Computed values

At the WC level, a (110) slab of Fe$_{2}$PdPt (No. 47) (6.5 Å film) shows a magnetic moment of 1.7 μB per atom. At the r²SCAN+rVV10 level, CoFe$_{3}$NiPd (No. 38) shows a magnetic moment of 1.9 μB per atom. According to PBEsol, the (010) surface of CrTaO4 (Cmmm) (6.6 Å film) has a magnetic moment of 0.5 μB per atom. According to PBEsol, Co$_{3}$RhRu$_{2}$ (No. 156) has a magnetic moment of 0.6 μB per atom. According to PBE, a (0001) slab of Ni$_{2}$O$_{3}$ (No. 167) (8.8 Å film) has a magnetic moment of 0.4 μB per atom. At the PBEsol level, a (001) slab of FeNi$_{2}$ (No. 10) (12.1 Å film) shows a magnetic moment of 1.3 μB per atom. At the PBEsol level, Fe$_{3}$Mn$_{2}$ (No. 12) shows a magnetic moment of 1.6 μB per atom. According to PW91, a (110) slab of Ga$_{2}$MnTi (No. 47) (8.8 Å film) has a magnetic moment of 0.5 μB per atom. According to rev-vdW-DF2, an ultrathin sheet of Br$_{4}$CoCr$_{3}$S$_{4}$ (No. 38) (1 layer) has a magnetic moment of 0.8 μB per atom. At the LDA level, the (110) surface of MnRhP4 (P2/m) (9.7 Å film) shows a magnetic moment of 0.1 μB per atom. At the PBE level, a (110) slab of CsCl-type MnNi (6.2 Å film) shows a magnetic moment of 2.2 μB per atom. According to LDA+U, ClFeO (No. 59) has a magnetic moment of 1.7 μB per atom. At the PBEsol level, O$_{2}$V (No. 141) shows a magnetic moment of 0.3 μB per atom. At the LDA level, an ultrathin sheet of CoFeP$_{2}$S$_{6}$ (No. 5) (1 layer) shows a magnetic moment of 0.5 μB per atom. In the lab, PtNi3 (Pm-3m) shows a saturation moment per atom of 0.38 μB (Cu3Au type (L1_2), ordered, annealed, ordered; extrapolated to 0 K). According to PBE, L12 PtNi3 (Pm-3m) has a magnetic moment of 0.6 μB per atom. At the WC level, PrSbTe (No. 129) shows a magnetic moment of 0.6 μB per atom. According to LDA, a (110) slab of inverse Heusler CoMn$_{2}$Si (No. 216) (4.0 Å film) has a magnetic moment of 2.1 μB per atom. At the LDA level, the (0001) surface of dhcp Co (P63/mmc) (14.1 Å film) shows a magnetic moment of 1.6 μB per atom. At the PBE+rVV10L level, CoMnNi$_{6}$ (No. 123) shows a magnetic moment of 1.1 μB per atom. As measured, FePd3 (Pm-3m) has a saturation moment per atom of 1.147 μB (experimental moment per unit cell). At the PBE level, FePd$_{3}$ (No. 59) shows a magnetic moment of 1.0 μB per atom. At the PBE level, a (001) slab of Al$_{2}$FeMnSn$_{2}$ (No. 115) (12.0 Å film) shows a magnetic moment of 0.3 μB per atom. At the PBE level, L12 Fe$_{3}$Ni (No. 221) shows a magnetic moment of 1.7 μB per atom. According to r²SCAN, a (100)-oriented slab of CoGeRuSi (about 14 Å thick (on the ordered crystal's own axes)) has a magnetic moment of 0.2 μB per atom. At the PBE level, a (11-20) slab of KNdO$_{2}$ (No. 166) (3.6 Å film) shows a magnetic moment of 0.8 μB per atom.